Calculated properties

According to DFT (r2SCAN), cubic MoCoGa8 (Pm-3m) has an E_form of -0.12 eV/atom.

According to DFT (r2SCAN), cubic RbSrHgBi (F-43m) has an E_form of -0.66 eV/atom.

According to DFT (r2SCAN), cubic Mg6RuO8 (Fm-3m) has an E_form of -2.58 eV/atom.

According to DFT (PBE), CeCuAl (P-62m) has an E_form of -0.33 eV/atom.

At the DFT (r2SCAN) level, YbNi2 (Fd-3m) shows an E_form of -0.32 eV/atom. Experimentally, it has a formation enthalpy of -96.01 kJ/mol, or -0.3317 eV/atom (Knudsen effusion vapour pressures).

According to r2SCAN+rVV10, tetragonal AgCuBr4 (P42/m) has an E_form of -0.23 eV/atom.

According to DFT (r2SCAN), Nb2V4ZnAl (Pmmm) has an E_form of -0.07 eV/atom.

According to r2SCAN+U, monoclinic CdFeF5 (C2/c) has an E_form of -2.55 eV/atom.

At the DFT (PBE) level, hexagonal CrNb3S6 (P6322) shows an E_form of -1.12 eV/atom.

According to DFT (r2SCAN), monoclinic CaSnSiO5 (C2/c) has an E_form of -2.75 eV/atom.

According to DFT (r2SCAN), orthorhombic Nb3Ru (Cmmm) has an E_form of -0.08 eV/atom.

According to r2SCAN+rVV10, tetragonal AgCuAl2Te4 (I-4) has an E_form of -0.39 eV/atom.

According to r2SCAN+U, cubic Ca2CoO4 (Fd-3m) has an E_form of -2.17 eV/atom.

At the DFT (r2SCAN) level, hexagonal K2WTcO6 (P-6m2) shows an E_form of -2.10 eV/atom.

At the DFT (r2SCAN) level, CsRaBiThO6 (F-43m) shows an E_form of -2.46 eV/atom.

At the DFT (r2SCAN) level, tetragonal NaMnAs (P4/nmm) shows an E_form of -0.68 eV/atom.

At the DFT (r2SCAN) level, tetragonal SrVNiAs2 (P4/nmm) shows an E_form of -0.78 eV/atom.

At the DFT (r2SCAN) level, monoclinic TaNiIr (P21/m) shows an E_form of -0.47 eV/atom.

At the DFT (r2SCAN) level, CeGdNi2 (Amm2) shows an E_form of -0.29 eV/atom.

According to DFT (r2SCAN), Y2CrRu3 (P63/mmc) has an E_form of -0.23 eV/atom.

According to r2SCAN+rVV10, tetragonal LiUSb2 (P4/nmm) has an E_form of -0.64 eV/atom.

According to DFT (r2SCAN), monoclinic BeHPO4·H2O (Cc) has an E_form of -1.92 eV/atom.

At the r2SCAN+U level, tetragonal WSCl2 (I-4m2) shows an E_form of -0.58 eV/atom.

At the DFT (r2SCAN) level, rhombohedral Na2Au3Cd14 (R-3m) shows an E_form of -0.14 eV/atom.